Simulation summary

| crystal | space group | case | experimental value | method | remark | result |
|---|---|---|---|---|---|---|
| rhombohedral AgScS2 | R3m | - | - | DFT-r2SCAN | - | ε∞ (r2SCAN) 7.53 |
| tetragonal YRuPO | P4/nmm | - | - | DFT-PBEsol | - | 300 K nanowire resistivity for a square cross section 8 nm on a side 53.8 micro-ohm cm |
| PrPd2Al3 | P6/mmm | (20-21) surface | - | DFT-r2SCAN | - | work function Φ 3.8 eV |
| tetragonal LiAgBr2 | I-42d | - | - | a fit to the RPA's screening (on r2SCAN's bands) | - | reciprocal screening length 1.20 Å⁻¹ |
| alpha-titanium nitride bromide | - | - | - | DFT-r2SCAN | - | high-frequency dielectric constant 7.39; frequency of the softest optical mode at the Brillouin-zone center 65 cm⁻¹; ω_max(Γ) with LO–TO splitting 723 cm⁻¹; mean infrared-active phonon frequency 149 cm⁻¹ |
| monoclinic KGaCr2O8 | C2/m | - | - | DFT-r2SCAN | - | ΔEf -2.0 eV per atom |
| RbTl3Cr2O8 | P21/m | - | - | DD-r2SCANH with spin-orbit coupling | - | calculated bandgap 3.9 eV |
| trigonal Zn5Sb2Br4 | P31m | - | - | DFT-HSE06 | - | calculated bandgap 1.8 eV |
| rhombohedral SrCaN | R3m | - | - | rev-vdW-DF2 | - | cell volume per atom 26 Å^3/atom |
| tetragonal RbOs2P2 | I4/mmm | - | - | phonons alone in r2SCAN, at 300 K | - | electron λ_mfp (300 K, r2SCAN) 9.5 nm |
| body-centered cubic niobium | - | - | bulk modulus 170 GPa | DFT-r2SCAN | - | bulk modulus B0 175 GPa |
| rhombohedral Na2Ag2Sn | R-3m | - | - | DFT-PBEsol | - | calculated density 6.02 g/cc; DOS at EF 0.25 per eV per atom |
| rhombohedral barium carbonate | R3m | - | - | G0W0 with spin-orbit coupling | - | calculated bandgap 7.7 eV |
| tetragonal BaPb2F6 | I4/mmm | - | - | DFT-r2SCAN | without LO-TO splitting | ω_max(Γ) 333 cm⁻¹ |
| ZrV2O7 | R-3m | - | ZrV2O7 (Pa-3): highest zone-centre phonon 1023 cm⁻¹ (powder, 295 K, Raman) | DFT-HSE06 | without LO-TO splitting | ω_max(Γ) 1054 cm⁻¹ |
| AuBiSbAs5P8 | Pnma | - | - | DFT (LDA) | - | total magnetic moment per atom 0.0 μB per atom |